First-principles data

Calculations on iron monoaluminide (space group R-3m, #166) with PBEsol yield a volume of 12 Å³ per atom. In the lab, FeAl (Pm-3m) shows a volume of 12.32 Å³/atom (diffraction).
With PBE, we obtain for the (010) facet of ordered W0.5Mo0.5 (space group Cmmm, #65) (9.0 Å thick film) a work function of 4.7 eV.
Calculations on silicon on the antimony site in rhombohedral antimony(III) iodide (space group R-3, #148) (1-in-8 doping, with -0.5% equibiaxial strain parallel to (0001)) with PBE0 (remark: doubtful) yield a theoretical widest gap near the Fermi level of 1.493 eV. When undoped SbI3 (R-3) is measured, the band gap is 2.3 eV.
With r2SCAN, we obtain for In5AlAs6 (space group P3m1, #156) a lattice constant a of 4.268 Å and a lattice constant c of 20.92 Å.